Q: What does PBE+U give for tetragonal lanthanum vanadate (I4_1/amd)?
A: The net magnetization is 0.00 Bohr magnetons per atom.

Q: What does LDA (VWN) give for RuTiBa2O6 (Fm-3m)?
A: The net magnetization is 0.14 Bohr magnetons per atom.

Task: estimate the DFT-LDA result for PdPtCoMn (Pmmm) (using the MnCoPtNi cell parameters).
Answer: net magnetization 1.16 Bohr magnetons per atom

Q: What does r²SCAN give for K2CuF4 (potassium tetrafluorocuprate(II)) (C2/m) (using the K2AgF4 cell parameters)?
A: The net magnetization is 0.14 Bohr magnetons per atom.

Q: What does AM05 give for Pd2Ni2Co (R3m)?
A: The net magnetization is 0.75 Bohr magnetons per atom.

Task: estimate the PBE+U result for Cu3EuSi7 (R-3c).
Answer: net magnetization 0.64 Bohr magnetons per atom

Task: estimate the HSEsol result for Mn2ZnS3 (Immm) (+1.5% uniaxial strain along [001]) (remark: not the ground state).
Answer: net magnetization 1.67 Bohr magnetons per atom

Q: What does DFT-LDA give for MoCr2Sn6 (C222)?
A: The net magnetization is 0.56 Bohr magnetons per atom.

Q: What does PBE+D3(BJ) give for VBiS4 (P2/m) (using the BiVSe4 cell parameters)?
A: The net magnetization is 0.03 Bohr magnetons per atom.

Q: What does vdW-DF-C09 give for NiBrI (R3m) ((0001)-plane biaxial strain: +4.5%, cell clamped out of plane)?
A: The net magnetization is 0.00 Bohr magnetons per atom.

Q: What does PBE+U give for Eu2ZnGe2O7 (P-421m)?
A: The net magnetization is 1.17 Bohr magnetons per atom.

Q: What does r²SCAN give for brownmillerite (tetracalcium aluminoferrite)?
A: The net magnetization is 0.00 Bohr magnetons per atom.

Task: estimate the GGA-PBE result for Ba2Mn2Sb2O (P63/mmc) (remark: not the ground state).
Answer: net magnetization 1.37 Bohr magnetons per atom

Q: What does r²SCAN give for CdNi2O4 (I41/amd)?
A: The net magnetization is 0.29 Bohr magnetons per atom.

Task: estimate the r²SCAN result for hcp cobalt (+2.4% biaxial strain parallel to (0001)).
Answer: net magnetization 1.74 Bohr magnetons per atom
Experiment gives unstrained Co (P63/mmc) a saturation moment per atom of 1.715 μB (single crystal, Magnetic balance from -183 degC up).

Q: What does GGA-PBE give for Ni5Co3B4 (Amm2) ((001)-plane biaxial strain: -3%, cell clamped out of plane)?
A: The net magnetization is 0.15 Bohr magnetons per atom.

Task: estimate the GGA-PBEsol result for FePd (R-3m).
Answer: net magnetization 1.60 Bohr magnetons per atom
Experimentally, FePd (alloy, Fm-3m) has a saturation moment per atom of 1.685 μB (magnetic induction).

Q: What does HSE give for RuTiSr2O6 (I4/m) (+1.6% biaxial strain parallel to (001))?
A: The net magnetization is 0.20 Bohr magnetons per atom.

Q: What does mBJ give for TiLuSi2O7 (C2/c)?
A: The net magnetization is 0.09 Bohr magnetons per atom.

Q: What does vdW-DF-C09 give for Sb2RuFeO6 (R3)?
A: The net magnetization is 0.38 Bohr magnetons per atom.

Task: estimate the GGA-PBE result for ReZrS4 (P-6m2).
Answer: net magnetization 0.00 Bohr magnetons per atom

Task: estimate the r²SCAN result for CrNi5O8 (R-3m).
Answer: net magnetization 0.91 Bohr magnetons per atom

Q: What does PBE+U give for SnCr2O6 (Aea2)?
A: The net magnetization is 0.44 Bohr magnetons per atom.

Task: estimate the r²SCAN result for MnRu2Co (Imm2) (on the lattice of MnFe2Co).
Answer: net magnetization 1.20 Bohr magnetons per atom